Computed values

Task: estimate the GGA-PBEsol result for Ba4Hg2AsP3 (P1, #1).
Answer: lattice constant a 8.774 Å, lattice constant b 8.960 Å, lattice constant c 9.113 Å, density 6.157 g/cm³, mean distance to the nearest neighbour 2.875 Å and mean distance from Hg to its 4 nearest neighbours 2.770 Å

Q: What does GGA-PBEsol give for a vanadium dopant on a Si site in SiWO5 (C2/c, #15) (on 1 of 4 sublattice sites)?
A: The lattice constant a is 7.442 Å, the lattice constant b is 7.711 Å, the lattice constant c is 7.355 Å, the mean distance from the doped site to its 4 nearest neighbours is 1.717 Å and the change in volume per atom is 3.283 %.

Task: estimate the r²SCAN result for a Bi_Zn center in spinel zinc gallate (Fd-3m, #227) (on 1 of 4 sublattice sites).
Answer: lattice constant a 8.511 Å, mean distance from the doped site to its 4 nearest neighbours 2.201 Å and change in volume per atom 6.743 %

Task: estimate the r²SCAN result for Pb substituting for Bi in LaNiBi (P63/mmc) (1 in 12).
Answer: lattice constant a 4.518 Å, lattice constant c 17.02 Å, mean distance from the doped site to its 3 nearest neighbours 2.611 Å and change in volume per atom 0.004 %

Q: What does GGA-PBEsol give for a Fe_Pt center in Cu3Au-type PtCu3 (dopant: Fe, 11.1%)?
A: The lattice constant a is 3.659 Å, the mean distance from the doped site to its 12 nearest neighbours is 2.558 Å and the change in volume per atom is -0.593 %.

Task: estimate the r²SCAN result for a Ga_Zn center in Ca2MgZn3 (R-3m, #166) (on 1 of 12 sublattice sites).
Answer: lattice constant a 5.690 Å, lattice constant c 13.76 Å, mean distance from the doped site to its 6 nearest neighbours 2.877 Å and change in volume per atom 0.053 %

Task: estimate the HSE result for VAl4O7 (Cmcm, #63).
Answer: lattice constant a 12.79 Å, lattice constant b 7.194 Å and lattice constant c 5.981 Å

Q: What does GGA-PBEsol give for a P_B center in IrNi2InB (P2/m, #10) (on 1 of 6 sublattice sites)?
A: The lattice constant a is 3.998 Å, the lattice constant b is 3.917 Å, the lattice constant c is 4.116 Å, the mean distance from the doped site to its 6 nearest neighbours is 2.199 Å and the change in volume per atom is 2.524 %.

Task: estimate the r²SCAN result for a Ga_Si center (next to 5 Ni, 2 Pd and 2 Pt) in PtPd2Ni5Si4 (Pm, #6) (on 1 of 8 sublattice sites).
Answer: lattice constant a 5.675 Å, lattice constant b 3.666 Å, lattice constant c 7.085 Å, mean distance from the doped site to its 9 nearest neighbours 2.507 Å and change in volume per atom 0.223 %

Q: What does r²SCAN give for MoSi2-type Ti2Pd (I4/mmm, #139)?
A: The lattice constant a is 3.101 Å and the lattice constant c is 9.940 Å.
Experiment gives Ti2Pd (I4/mmm) a = 3.09, c = 10.054 Å (X-ray powder diffraction).

Q: What does r²SCAN give for a Cu_Zn center in Au2ZnAt4 (P-42m, #111) (on 1 of 4 sublattice sites)?
A: The lattice constant a is 6.520 Å, the lattice constant c is 6.205 Å, the mean distance from the doped site to its 4 nearest neighbours is 2.684 Å and the change in volume per atom is -1.118 %.

Q: What does r²SCAN give for a S_Te center in PbGeTeO6 (P312, #149) (on 1 of 6 sublattice sites)?
A: The lattice constant a is 5.044 Å, the lattice constant c is 5.481 Å, the mean distance from the doped site to its 6 nearest neighbours is 1.691 Å and the change in volume per atom is -2.245 %.